Crystal	Space group	System	Functional	Remark	Computed least direct gap [eV]	experiment
tetragonal bismuth oxybromide	P4/nmm, No. 129	on the r2SCAN+rVV10 structure	QSGW	-	4.41	smallest direct gap = 3.0 eV (293 K, optical absorption)
Pb4Ga4GeS12	P-421c	on the r2SCAN structure	G0W0 from HSE06	-	3.73	band gap = 2.35 eV (optical spectrum)
NaIn(TeO$_{3}$)$_{2}$	Pbca, No. 61	on the r2SCAN structure	G0W0 from HSE06	-	5.49	-
galenobismutite (PbBi$_{2}$S$_{4}$)	-	-	vdW-DF2	it relaxed far from the starting structure	1.28	-
CsBiGeS$_{4}$	P2$_{1}$/c, No. 14	on the r2SCAN+rVV10 structure	TASK	-	2.79	-
rock-salt strontium selenide	-	on the r2SCAN+rVV10 structure	an optimally tuned hybrid with spin-orbit coupling	-	4.46	smallest direct gap = 4.47 eV (NaCl structure, 2 K, at X)
alpha-calcium tetraborate	-	-	r2SCAN+D4	-	6.42	-
Ba$_{4}$Ge$_{3}$S$_{9}$Cl$_{2}$	P6$_{3}$, No. 173	-	r2SCAN-L	-	2.85	band gap = 2.91 eV (hexagonal)
M-fergusonite samarium niobate	-	-	r2SCANh	4f levels left out	5.19	band gap = 4.95 eV (monoclinic fergusonite, powder, UV-vis diffuse reflectance)
Dy2S3	Pnma	-	r2SCANh	4f levels left out	1.59	band gap = 1.77 eV (orthorhombic)
CePO$_{4}$ (cerium phosphate)	P2$_{1}$/c, No. 14	-	r2SCANh	-	2.97	-
RbBO$_{2}$ (rubidium metaborate)	R$\bar{3}$c, No. 167	-	HSEsol	-	5.66	-